Calculated properties

- Mn$_2$Co$_3$Ir (P-3m1, no. 164): DFT-r2SCAN largest atomic moment 3.52 μB, magnetisation 2.14 T, size of the spin polarisation at Fermi level 2 %, lead of parallel spins over the best other order 151 meV per magnetic atom
- CoRu$_2$S$_6$ (P-3, no. 147): r2SCAN+rVV10 (remark: the magnetic order is undecided) net moment 0.11 μB per atom
- TiV2O4 (Cm): r2SCAN+U net moment 0.00 μB per atom
- BrF$_3$ (Cmc2$_1$, no. 36): r2SCAN+rVV10 bulk modulus 19 GPa
- NbNiC (P4/mmm, no. 123): DFT-PBEsol (remark: the magnetic order is undecided) largest atomic moment 0.31 μB, magnetisation 0.00 T, size of the spin polarisation at Fermi level 0.00 %, lead of parallel spins over the best other order -1 meV per magnetic atom
- Cu$_2$NiTeO$_5$ (C2/m, no. 12): r2SCAN+U (remark: the magnetic order is undecided) net moment 0.00 μB per atom
- HfWO4 (P21/c): DFT-r2SCAN density 9.97 g/cm³, energy above competing phases 37 meV/atom, cohesive energy 7.20 eV/atom
- Au2Ir2Te5 (R3m): r2SCAN+rVV10 net moment 0.00 μB per atom
- Ti$_7$Ge (C2/m, no. 12): DFT-r2SCAN (remark: the magnetic order is undecided) net moment 0.00 μB per atom
- Ba$_7$Gd$_3$Y$_3$PtTe$_{12}$ (R3, no. 146): DFT-r2SCAN density 5.77 g/cm³, cohesive energy 4.55 eV/atom, states at Fermi level 0.127 per eV per atom
- Sc$_2$Ir$_5$SnB$_2$ (P4/mbm, no. 127): DFT-r2SCAN volume 14.1 Å³ per atom
- Tl$_2$Mg$_3$PdO$_8$ (R-3m, no. 166): DFT-HSE06 computed band gap 2.69 eV
- Ni$_2$HfO$_3$(O$_2$) (Pnnm, no. 58): DFT-HSE06 net moment 0.00 μB per atom
- LiH(2 1 0) slab (F-43m, no. 216): r2SCAN+rVV10 surface energy 0.73 J/m²
- Cu$_3$PSe$_2$S$_2$ (Pmn2$_1$, no. 31): r2SCAN+rVV10 net moment 0.00 μB per atom
- Lu$_2$VMnC$_3$(2 0 1) slab (Cm, no. 8): DFT-PBEsol surface energy 2.17 J/m²
- Ga$_4$O$_5$ (C2/m, no. 12): DFT-r2SCAN volume 11.7 Å³ per atom
- FePdAl$_2$ (P4/mmm, no. 123): DFT-r2SCAN largest atomic moment 1.38 μB, magnetisation 0.00 T, size of the spin polarisation at Fermi level 0.00 %, lead of parallel spins over the best other order -67 meV per magnetic atom
- Li$_6$LaAs$_3$ (Pnma, no. 62): DFT-r2SCAN energy of formation -1.00 eV per atom
- Sr2LaTaO6 (P-1): DFT-r2SCAN net moment 0.00 μB per atom
- LiBeBi (P6$_3$mc, no. 186): DFT-HSE06 computed least direct gap 1.30 eV
- NiCoSnO$_5$ (P-1, no. 2): r2SCAN+U+rVV10 density 6.56 g/cm³, energy above competing phases 72 meV/atom
- TiTc$_2$O$_6$ (Pbcn, no. 60), without spin polarization: r2SCAN+U energy of formation -2.18 eV per atom
- TbInSiO$_5$ (C2/c, no. 15): DFT-r2SCAN energy of formation -2.92 eV per atom
- Ga2V4S7 (C2/m): DFT-r2SCAN density 3.93 g/cm³, energy above competing phases 30 meV/atom, cohesive energy 4.58 eV/atom
- MoCo (P2$_1$/m, no. 11), double counting: fixed, bands: r2scan, kelvin: 600: r2SCAN+DMFT at 600 K with a fixed double counting magnetic ions' share of the states at the poorer edge of the gap by DMFT, taken as 0 if there is no gap or a wide band sets it 0.00 %
- NbO$_2$F (R3m, no. 160): DD-RSH-CAM with spin-orbit coupling computed excess of the least direct gap over the band gap by DD-RSH-CAM 0.00 eV
- Y$_4$Co$_3$IO$_{14}$ (R-3m, no. 166): r2SCAN+U (remark: the magnetic order is undecided) largest atomic moment 2.03 μB, magnetisation 0.09 T, lead of parallel spins over the best other order -16 meV per magnetic atom
- Mg$_2$BeB$_2$C$_3$ (Amm2, no. 38): DFT-HSE06 computed band gap 0.00 eV
- Mn$_2$Co$_3$ (R-3m, no. 166): DFT-r2SCAN energy of formation -0.03 eV per atom
- Ni2NbSn (Cmcm), no spin: DFT-r2SCAN volume 15.3 Å³ per atom [observed: Ni2NbSn (Fm-3m): volume = 14.58 Å³/atom (diffraction)]
- NaMn$_2$Ge$_2$ (I4/mmm, no. 139): DFT-r2SCAN lead of parallel spins over the best other order -165 meV per magnetic atom